First-principles data

orthorhombic Ta₂O₅ (Cmmm, orthorhombic), (010) surface plane, thickness t = 19.7 Å by PBE0@PBE → calculated smallest direct gap 4.441 eV [experiment: bulk Ta2O5 (Amm2): band gap 4.0 eV (powder, diffuse reflectance)]